Computed values

[PBEsol] tetragonal In (space group I4/mmm, no. 139): average volume per atom = 25.8 Å^3/atom; vs experiment: volume = 26.14 Å³/atom (diffraction)
[PET-OMat-S (machine-learned potential)] monoclinic ScYSi2O7 (space group C2, no. 5), -1.5% isotropic strain within the (001) plane: average volume per atom = 12.3 Å^3/atom
[PBE] rhombohedral ZrMg2GeO6 (space group R3, no. 146): average volume per atom = 10.9 Å^3/atom
[PBEsol] cubic SnOS (space group P213, no. 198): average volume per atom = 15.6 Å^3/atom
[SevenNet-0 (machine-learned potential)] TiIn (space group P4/mmm), +1.5% uniaxial strain along [100]: average volume per atom = 19.2 Å^3/atom
[rVV10] trigonal Nb3WSe4Te4 (space group P3m1, no. 156): average volume per atom = 25.1 Å^3/atom
[PBE] orthorhombic Ta2SiGe (space group Pmm2, no. 25), +1% strain applied along the [010] axis: average volume per atom = 16.6 Å^3/atom
[r2SCAN] orthorhombic Al3NiPtMo (space group Amm2, no. 38): average volume per atom = 13.8 Å^3/atom
[PBEsol] cubic MnRb2F6, -0.8% isotropic strain within the (111) plane: average volume per atom = 16.7 Å^3/atom; vs experiment: unstrained MnRb2F6 (Fm-3m): volume = 16.64 Å³/atom (diffraction)
[PBE] monoclinic NiPdPtFe (space group P2/m, no. 10), +4.5% strain applied along the [100] axis: average volume per atom = 13.9 Å^3/atom
[PBEsol] triclinic AlBP2 (space group P1, no. 1), ordered P1 structure: average volume per atom = 15.8 Å^3/atom
[PBEsol] NbLi (space group Pmma): average volume per atom = 17.1 Å^3/atom